r2SCAN+SOC gives SrPtPdZn (R3m) a density of states N(E) averaged over approximately E_F ± 0.2 eV of 0.314 states/eV per atom and an average band velocity magnitude at E_F of 6.800 10⁵ m/s.
HSE06+D3(BJ) predicts that AgBrCl (No. 11) has a K_0 of 24 GPa.
vdW-DF2 gives In4BiSb3 (No. 215) (+0.8% axial strain in the [001] direction) a V/N of 41.2 Å3/atom.
r2SCAN gives Ni3Sn (No. 194) (ε_biax = +0.8% in the (0001) plane) a V/N of 12.7 Å3/atom. Experimentally, unstrained Ni3Sn (P63/mmc) has a volume of 12.89 Å³/atom (diffraction).
HSE12 predicts that K2Au2SeS (No. 26) (remark: doubtful: it includes the strain energy of another functional's geometry) has a formation energy referenced to the Pnma phases of KAuS and KAuSe of -0.033 meV/atom.
M06 gives osmium diphosphide (OsP2) (No. 58) (at the lattice parameters of OsAs2) a calculated bandgap of 1.94 eV. When unstrained OsP2 (Pnnm) is measured, the optical gap is 1.2 eV (ceramic, 298 K, diffuse reflectance).
r2SCAN predicts that MnCo2Ge (Fm-3m) (-1.5% biaxial strain in the (001) plane) has a density ρ of 8.990 g cm⁻³, a mean nearest-neighbour distance of 2.451 Å, a minimum first-shell coordination distance d_min of Co of 2.451 Å, a maximum distance from Co to its first-shell neighbors of 2.451 Å and a lattice strain Δd/d_0 of the (001) planes of 1.709 %.
PBEsol predicts that ScGaAl2N4 (No. 65) (ε_biax = -1% in the (100) plane) has a calculated bandgap of 2.00 eV.